Simulation summary

* Zr2InN (P63/mmc), +1.5% uniaxial strain along [0001], other dimensions held: DFT (r2SCAN) lowest optical phonon at the zone centre (negative if imaginary) 62.71 cm⁻¹
* RbNa2AuO2 (Pnnm): DFT (r2SCAN) formation energy -1.19 eV per atom
* Lu2YAlO6 (R-3), with the lattice vectors of La2YAlO6: DD-r2SCANH calculated band gap 6.29 eV
* Pt4Ag (I4/m), on the lattice of Pt4Cu: MACE-MPA-0 (machine-learned potential) (remark: without LO-TO splitting) highest zone-center phonon frequency 200 cm⁻¹
* half-Heusler ZrIrSb, (001) plane strained biaxially by -2.4%: DFT-LDA calculated band gap 1.30 eV [experimental value: unstrained ZrIrSb (F-43m): optical gap = 1.9 eV (diffuse reflectance)]
* BaNi3Ga2 (P6/mmm): hybrid DFT (HSE06) volume 16.7 Å³ per atom
* In2MnZnF6 (Fm-3m), (110) plane strained biaxially by -2%: PBEsol+SOC net magnetic moment 0.50 μB per atom
* zinc diphosphide (I4_122), with the lattice vectors of CdP2: DFT (r2SCAN) mean distance to the nearest neighbour 2.358 Å, mean distance from the Zn site to its 4 nearest neighbours 2.630 Å